Computed values

Ba7Ca8Be(O2)16 (P1), no spin
functional: PBE0
calculated smallest direct gap: 5.39 eV
density: 4.24 g/cm³

HfNb2O6 (P4_2/mnm)
functional: HSE06
calculated smallest direct gap: 1.17 eV

BaYSnP3 (Cmcm)
functional: r2SCAN
calculated smallest direct gap: 0.54 eV

Li4Zn3S5 (I-4m2)
functional: HSE06
calculated smallest direct gap: 3.78 eV

Mg4ZrN4 (P-1)
functional: HSE06
calculated smallest direct gap: 2.54 eV
calculated band gap in the presence of spin-orbit coupling: 2.41 eV

CsY2CuTeSe3 (Cmcm)
functional: HSE06
calculated smallest direct gap: 2.11 eV
calculated band gap in the presence of spin-orbit coupling: 1.76 eV

fergusonite PrNbO4
functional: HSE06
remark: 4f levels left out
calculated smallest direct gap: 5.38 eV

Li2Sr3GeTe2 (P-3m1)
functional: HSE06
calculated smallest direct gap: 0.78 eV
calculated band gap in the presence of spin-orbit coupling: 0.12 eV

TiGeO3 (R-3)
functional: HSE06
calculated smallest direct gap: 2.54 eV
calculated band gap in the presence of spin-orbit coupling: 2.07 eV

SrMgSbCl (R-3m)
functional: HSE06
calculated smallest direct gap: 2.44 eV

CuAl2Sn2As5 (C2)
functional: r²SCANh
calculated smallest direct gap: 1.04 eV
calculated band gap in the presence of spin-orbit coupling: 0.99 eV
density: 5.00 g/cm³
decomposition energy (negative if stable): 13 meV/atom

zircon-type TmVO4
functional: HSE06
remark: 4f levels left out
calculated smallest direct gap: 4.47 eV
calculated band gap in the presence of spin-orbit coupling: 4.46 eV
experimental value: band gap 3.7 eV (optical measurement)

GeSi4 (I4_1/a)
functional: HSE06
calculated smallest direct gap: 1.85 eV
calculated band gap in the presence of spin-orbit coupling: 1.08 eV
experimental value: Si0.8Ge0.2 (alloy, amorphous): optical gap 1.62 eV (film, hydrogenated (a-Si1-xGex:H), glow discharge)

Sr4Ta2S9 (P2/c)
functional: r2SCAN
calculated smallest direct gap: 1.78 eV

CdAl2S4 (I-42m)
functional: HSE06
calculated smallest direct gap: 3.77 eV
calculated band gap in the presence of spin-orbit coupling: 3.68 eV
experimental value: CdAl2S4 (I-4): band gap 3.82 eV (single crystal, 295 K, transmittance and reflectance); CdAl2S4 (tetragonal, I-4): band gap 4.2 eV (approximate)

BaP10 (Cmc2_1)
functional: HSE06
calculated smallest direct gap: 2.03 eV

ZnS (P6_3/mmc)
functional: HSE06
calculated smallest direct gap: 2.67 eV
experimental value: ZnS (zincblende, F-43m): band gap 3.54 eV (300 K, direct)

Pb4Fe3O8Cl (P4/mbm)
functional: r²SCAN+U
calculated smallest direct gap: 2.35 eV

Pb5Tc2O12 (Cmcm)
functional: r2SCAN
calculated smallest direct gap: 1.52 eV

Sr3AsCl3 (Pm-3m)
functional: HSE06
calculated smallest direct gap: 2.42 eV
calculated band gap in the presence of spin-orbit coupling: 2.35 eV

IrSiAsP (P2_1/c)
functional: r2SCAN
calculated smallest direct gap: 0.29 eV

SrAgAsO4 (Cmcm)
functional: HSE06
calculated smallest direct gap: 4.11 eV

Ca3N2 (C2/m)
functional: HSE06
calculated smallest direct gap: 1.51 eV
experimental value: Ca3N2 (α, anti-bixbyite, Ia-3): band gap 1.55 eV

BiV3O9 (C222_1)
functional: HSE06
calculated smallest direct gap: 4.06 eV
calculated band gap in the presence of spin-orbit coupling: 3.81 eV

CsLi17Nb18O36 (P-3m1)
functional: HSE06
calculated smallest direct gap: 1.26 eV

ScIrTe (F-43m)
functional: HSE06
calculated smallest direct gap: 0.12 eV
calculated band gap in the presence of spin-orbit coupling: 0.00 eV

La3Nb3O11 (Pnnn)
functional: HSE06
calculated smallest direct gap: 1.28 eV

Ga2(NH2)F5 (C2)
functional: HSE06
calculated smallest direct gap: 5.86 eV
calculated band gap in the presence of spin-orbit coupling: 5.86 eV

Li2SrGeTe4 (I-42m)
functional: r²SCAN+rVV10
calculated smallest direct gap: 0.32 eV

La6WO12 (R-3)
functional: HSE06
calculated smallest direct gap: 4.75 eV
density: 6.64 g/cm³
decomposition energy (negative if stable): -7 meV/atom

Ac2Te3O12 (P21/c)
functional: HSE06
calculated smallest direct gap: 3.57 eV
density: 6.77 g/cm³

La2LuGa4AlO12 (I4_1/acd)
functional: HSE06
calculated smallest direct gap: 5.26 eV
calculated band gap in the presence of spin-orbit coupling: 5.25 eV